DFT results

tetragonal Sc2PN in P4/mmm (1.5 GPa) was studied in optB88-vdW, where its cell volume per atom equals 15.1 Å^3/atom.

tetragonal Ba2SbBr in P4/mmm was studied in PBEsol, where its bulk modulus B equals 28 GPa.

YAlO3 in R-3 was studied in PET-OMat-S (machine-learned potential), where its cell volume per atom equals 11.5 Å^3/atom. When YAlO3 (P63/mmc) is measured, the volume is 12.34 Å³/atom (diffraction).

Within PBEsol, monoclinic ordered Pt3Si1.5Ge0.5 in C2/m is found to have a near-Fermi-level density of states (DOS, window half-width ≈ 0.4 eV) of 0.348 states/eV per atom, an isotropic shear modulus μ (Hill approximation) of 63.09 GPa, an E_VRH of 172.3 GPa, a maximum phonon frequency at Γ (simulation cell) of 372.2 cm-1, a ΔE_mix vs. Cmcm Pt3Ge2 and Cmcm Pt3Si2 of -4.172 meV per atom and a polycrystalline Poisson's ratio ν (Hill average) of 0.366.

orthorhombic tantalum(V) oxide (Ta2O5) in Cmmm (+3% shear deformation between [001] and [100]) was studied in PBEsol+D3(BJ)-ATM, where its E_strained − E_unstrained equals 2.404 meV per atom and its shear stress equals 1.879 GPa.

trigonal ordered HfS0.6SeTe0.4 in P3m1 (ε_biax = +1.5% in the (0001) plane) was studied in LDA, where its calculated VBM–CBM gap equals 0.00 eV.

orthorhombic SnSi4C in Imm2 was studied in PET-OMat-S (machine-learned potential), where its E_f equals 0.34 eV per atom.

tetragonal Ga2AlPSb2 in I-4m2 was studied in PBEsol (remark: without LO-TO splitting), where its highest-frequency Γ mode without LO–TO splitting equals 292 cm-1.

rhombohedral CdPb3S3Se in R3m was studied in PBEsol, where its lowest Γ-point phonon frequency excluding acoustic modes (imaginary reported as negative) equals 41.09 cm-1.

Within r²SCAN+SOC, Ta5W in Cmmm is found to have a cell volume per atom of 17.6 Å^3/atom.

Within r2SCAN, monoclinic Ag3P11 in Cm is found to have a cell volume per atom of 20.5 Å^3/atom. As measured, it has a volume of 20.31 Å³/atom (diffraction).

Within PET-OMat-S (machine-learned potential), tetragonal Hf2Mo in I4/mmm (lattice fixed to that of Ti2Mo) (remark: without LO-TO splitting) is found to have a highest-frequency Γ mode without LO–TO splitting of 191 cm-1.

Within optB88-vdW, tetragonal LaZnN in P42/mmc (lattice fixed to that of LaNiN) is found to have a calculated VBM–CBM gap of 0.00 eV.

monoclinic ordered In0.625Al0.375N in Cm was studied in HISS, where its calculated VBM–CBM gap equals 2.43 eV.

rhombohedral Al2B3P4As in R3m was studied in HSE06, where its average electron effective mass equals 0.37 mₑ.

orthorhombic Ta2NiIrPt2Zn2 in C222 (ε_biax = -0.8% in the (001) plane) was studied in CHGNet 0.3.0 (machine-learned potential) (remark: without LO-TO splitting), where its highest-frequency Γ mode without LO–TO splitting equals 154 cm-1.

Within HSE06, cubic ordered Ba0.5Sr0.5NbO3 in Fm-3m (remark: doubtful: the cell and its end members may not have kept one structure) is found to have a ΔE_mix vs. Pm-3m BaNbO3 and Pm-3m SrNbO3 of 3.578 meV per atom.

monoclinic Ba5AsP7 in Cm was studied in PBEsol (remark: doubtful), where its average electron effective mass equals 0.51 mₑ.

hexagonal SrCuAg in P-6m2 was studied in LDA (remark: doubtful), where its avg. Fermi velocity vF equals 6.605 10⁵ m/s.

hexagonal HfZr2 in P6/mmm (ε_biax = -1.5% in the (0001) plane) was studied in HSE06, where its cell volume per atom equals 22.2 Å^3/atom.

Within PBEsol, cubic TiTaW2 in F-43m is found to have an electrical resistivity at 300 K of 10.4 μΩ-cm.

Within vdW-DF-C09, trigonal LiSnSb in P3m1 (remark: doubtful: it relaxed to a cell whose proportions differ from the given one's by over 8%) is found to have a near-Fermi-level density of states (DOS, window half-width ≈ 0.2 eV) of 0.184 states/eV per atom, an avg. Fermi velocity vF of 6.578 10⁵ m/s, an isotropic shear modulus μ (Hill approximation) of 13.89 GPa, an E_VRH of 35.64 GPa, an elastic constant C11 of 59.26 GPa and an elastic constant C12 of 26.50 GPa.

Within LDA, tetragonal gallium(III) antimonide (GaSb) in P42/mnm (remark: without LO-TO splitting) is found to have a highest-frequency Γ mode without LO–TO splitting of 240 cm-1. As measured, GaSb (zinc blende, F-43m) has a highest zone-centre phonon of 225.6 cm⁻¹ (Raman scattering).

tetragonal NiAuSn in I4/mmm was studied in WC, where its near-Fermi-level density of states (DOS, window half-width ≈ 0.2 eV) equals 0.671 states/eV per atom.

tetragonal AgCuHgPbSe4 in I-4 was studied in PET-OMAD-S (machine-learned potential), where its E_f equals -0.15 eV per atom.

Within Stillinger-Weber (force field), orthorhombic ordered HgS0.25Se0.5Te0.25 in Pmm2 is found to have a bulk modulus B of 52 GPa.

tetragonal ZrNbN2 in P4/mmm (+1.12% shear deformation between [110] and [001]) was studied in r2SCAN (remark: without LO-TO splitting), where its highest-frequency Γ mode without LO–TO splitting equals 516 cm-1.

Within r2SCAN, LiCuAl2Se4 in I-4 is found to have a calculated smallest direct gap of 2.235 eV.

Within HSE06, tetragonal CdNi2AuN in P4/mmm is found to have a cell volume per atom of 13.0 Å^3/atom.

Within HSE06, Gd3GaC in Pm-3m is found to have a cell volume per atom of 23.9 Å^3/atom.

rhombohedral ordered Cd0.2Hg0.4Zn0.4O in R3m was studied in r2SCAN, where its E_f equals -0.92 eV per atom.

Within r²SCAN+D3(BJ), CaCdVO4 in Cm (remark: doubtful) is found to have a hole effective mass (harmonic mean over directions) of 2.679 mₑ.